At the GGA-PBEsol level, orthorhombic SrFe2As2 (Fmmm) shows a volume of 17.4 Å³/atom. In experiments on it, the volume is 18.92 Å³/atom (diffraction).
At the PET-OMAD-S (machine-learned potential) level, hexagonal TaP (P-6m2) shows a formation energy of -1.01 eV/atom.
At the WC level, cubic Cs4ClF3 (Pm-3m) shows a hole mass (harmonic mean over directions) of 1.857 m_e.
According to HSE03, rhombohedral AlBN2 (R3m) has a computed band gap of 3.87 eV.
According to r²SCAN, nitratine (NaNO3) (R-3c) (at 5 GPa) has a volume of 10.8 Å³/atom. When NaNO3 (R-3c) at ambient pressure is measured, the volume is 12.48 Å³/atom (293 K, diffraction).
According to PET-OMat-S (machine-learned potential), half-Heusler NbCoSn has a mean lattice thermal conductivity at 300 K of 16.52 W/(m K) and a mean lattice thermal conductivity at 300 K with a single isotope of each element of 16.90 W/(m K). In the lab, NbCoSn (F-43m) shows a thermal conductivity of 10.8 W/(m K) (polycrystal, 95% dense, 295 K, less the electrons' part, laser flash).
According to GGA-PBEsol, TiRhIrAl (P4mm) has a resistivity times mean free path, ρλ (in the basal plane) of 7.550 10⁻¹⁶ Ω m² and a resistivity times mean free path, ρλ (along c) of 36.12 10⁻¹⁶ Ω m².
At the GGA-PBEsol level, trigonal NiCuAl3 (P3m1) shows a bulk modulus of 130 GPa.
According to r²SCAN, trigonal SrSi2 (P-3m1) has a density of states within about 0.2 eV of the Fermi level of 0.173 states/eV per atom, a mean Fermi velocity of 6.442 10⁵ m/s, a shear modulus (Hill average) of 38.80 GPa, a Young's modulus (Hill average) of 95.75 GPa, an elastic constant C11 of 136.0 GPa and an elastic constant C12 of 46.33 GPa.
According to GGA-PBEsol, tetragonal TaRuAgAl (I-4m2) has a volume of 15.5 Å³/atom.
At the r²SCAN level, trigonal YScN2 (P3m1) shows a computed smallest direct gap of 2.261 eV.
According to GW (G0W0 from PBE), beta-Li3Sb has a computed smallest direct gap of 3.237 eV. In experiments on Li3Sb (Fm-3m), the smallest direct gap is 3.1 eV (film, optical).